Compound	Symmetry	Case	Functional	Result	lab value
NaLiSb₂O₄	P1̄	-	r²SCAN, from the elastic constants	longitudinal sound speed of a polycrystal 3.07 km/s; shear sound speed of a polycrystal 1.92 km/s; Debye temperature from the elastic constants 245 K	-
CaHfPt₂Sb₂ (calcium hafnium platinum antimonide)	P4̄m2	gap: HSE06, wavelength: 589, thickness: 500	r2SCAN	calculated Kane energy of the transition across the least direct gap 3.50 eV	-
Rb₂LuInBr₆ (rubidium lutetium indium bromide)	P1	-	r²SCAN+rVV10	formation energy -1.78 eV per atom	-
HfTaIr₆ intermetallic	P4/mmm	-	r2SCAN	formation energy -0.81 eV per atom	-
In₅S₈ (indium sulfide)	F4̄3m	-	r2SCAN	density 4.44 g/cm³; energy above competing phases 94 meV/atom; cohesive energy 3.38 eV/atom; states at Fermi level 0.53 per eV per atom	-
YbLuGa₄ intermetallic	P3̄m1	-	r2SCAN	calculated band gap 0.00 eV	-
NpRh₂As₂ (neptunium rhodium arsenide)	P4/nmm	-	PBE	formation energy -0.58 eV per atom	-
NaCoF₃ (sodium cobalt fluoride)	Pnma	-	r²SCAN+rVV10	volume 11.4 Å³ per atom	volume = 11.83 Å³/atom (293 K, diffraction)